Crystal & Symmetry & System & Theory & V/N [Å^3/atom] & expt. \\
\hline
m-Ni4B3 & - & -2% biaxial strain in the (100) plane & PBE & 8.3 & unstrained Ni4B3 (C2/c): volume 8.52 Å³/atom (diffraction) \\
ZrSeTe & P63mc, #186 & - & PBE+D3(BJ) & 26.7 & - \\
MoN & P63/mmc & -1% biaxial strain in the (0001) plane & MACE-MPA-0 (machine-learned potential) & 9.8 & unstrained MoN (P63mc): volume 10.01 Å³/atom (diffraction) \\
Al3P2As & Imm2, #44 & -0.75% uniaxial strain along [001] & GFN1-xTB (tight binding) & 21.4 & - \\
W6RhPt & P4/mmm, #123 & +2% biaxial strain in the (001) plane & MACE-MPA-0 (machine-learned potential) & 15.7 & - \\
magnesium metagermanate & R32, #155 & at 8 GPa & SevenNet-0+D3(BJ) (machine-learned potential) & 9.3 & MgGeO3 (C2/c) at ambient pressure: volume 10.88 Å³/atom (293 K, diffraction) \\
K2CuSbCl6 & Fm-3m, #225 & - & PBEsol & 26.1 & - \\
Bi2TaSbO8 & Cm, #8 & +0.75% biaxial strain in the (010) plane & PBEsol & 13.8 & - \\